Computed values

Q: What does r2SCAN give for Ir<sub>3</sub>PtSi<sub>4</sub>Zr<sub>2</sub> in P-4m2?
A: The compression modulus is 220 GPa.

Q: What does r2SCAN give for Nb<sub>3</sub>Se<sub>2</sub>Ta in C2/m?
A: The compression modulus is 132 GPa.

Q: What does r2SCAN give for LaNiSi<sub>2</sub> in Cmcm?
A: The compression modulus is 115 GPa.

Task: estimate the r2SCAN result for Hf<sub>3</sub>N<sub>4</sub>Zr<sub>2</sub> in C2/m.
Answer: compression modulus 228 GPa

Q: What does r2SCAN give for CrSb<sub>2</sub> in C2/c?
A: The compression modulus is 49 GPa.
Measurements on CrSb2 (I4/mcm) find a bulk modulus of 77 GPa (synchrotron powder XRD in a diamond anvil cell).

Q: What does r2SCAN give for Ir<sub>3</sub>PtSi<sub>4</sub>Y<sub>2</sub> in P-4m2?
A: The compression modulus is 188 GPa.

Task: estimate the r2SCAN result for C<sub>3</sub>Ca<sub>2</sub>K<sub>2</sub>O<sub>9</sub> in R3.
Answer: compression modulus 50 GPa

Task: estimate the r2SCAN result for β-Na<sub>2</sub>S<sub>2</sub>.
Answer: compression modulus 28 GPa